PET-OMat-S (machine-learned potential) predicts that ordered Hf$_{0.5}$Ti$_{0.5}$Te$_{2}$ in Imm2 has a maximum phonon frequency at Γ (simulation cell) of 198.8 cm^-1. r2SCAN predicts that InGa2AlSb4 in R3m (remark: without LO-TO splitting) has a highest Γ-point phonon frequency of 319 cm^-1. r2SCAN predicts that Fe$_{4}$ZrMg in F$\bar{4}$3m has a min. optical phonon freq. at Γ (imag. as negative) of 124.7 cm^-1. PBEsol predicts that Fe$_{4}$LaSr$_{3}$C$_{4}$ in I4mm has a min. optical phonon freq. at Γ (imag. as negative) of 68.32 cm^-1. HSE06 predicts that HfSc$_{2}$N$_{2}$ in Immm has a volume per atom of 13.9 A^3/atom. PET-OMat-S (machine-learned potential) gives CuSr$_{2}$Ba$_{2}$ in P4/mmm a bulk modulus B of 13 GPa. r2SCAN predicts that Mo$_{9}$W$_{2}$Nb in Immm (+0.75% (010) biaxial strain) (remark: without LO-TO splitting) has a highest Γ-point phonon frequency of 270 cm^-1. HSE06 gives InGa2AlO6 in R-3 a computed direct band gap of 4.686 eV. HSE06 gives CaPtAs in P-6m2 a computed electronic band gap of 0.00 eV. Measurements on CaPtAs (I41md) find a band gap of 0 eV (a metal, no gap). PBEsol+DMFT predicts that W$_{2}$VN$_{3}$ in P$\bar{6}$2c has a largest local d moment surviving at long times in the paramagnet of 0.244 μ_B, a highest instantaneous on-site magnetic moment of the d electrons of 1.741 μ_B and a quasiparticle mass renormalisation of 1.176. PBEsol gives PdMg$_{2}$H$_{4}$ in I4/mmm a min. optical phonon freq. at Γ (imag. as negative) of 140.7 cm^-1. HSE06 gives Al$_{3}$Ag$_{2}$Y in P6/mmm a C33 of 192.4 GPa, a C44 of 61.21 GPa, a polycrystalline Poisson's ratio ν (Hill average) of 0.229, a v$_{L}$ (polycrystal) of 5.525 km/s, a transverse sound velocity v$_{t}$ of the polycrystalline aggregate of 3.274 km/s and a θ$_{D}$^el of 406.0 K. optB88-vdW predicts that GaAg$_{3}$Sr in I4mm (remark: doubtful: it includes the strain energy of another functional's geometry) has an E$_{form}$ of -0.28 eV per atom. PBEsol predicts that Ag$_{2}$CuC$_{3}$N$_{3}$SeS$_{2}$ in Cm has a v$_{L}$ (polycrystal) of 3.867 km/s, a transverse sound velocity v$_{t}$ of the polycrystalline aggregate of 1.646 km/s and a θ$_{D}$^el of 201.7 K. r2SCAN gives La$_{4}$SeO$_{3}$ in Pm$\bar{3}$m a volume per atom of 20.5 A^3/atom. OFR2 predicts that TaFePbSrO$_{6}$ in F$\bar{4}$3m (remark: not the ground state) has a computed electronic band gap of 0.36 eV.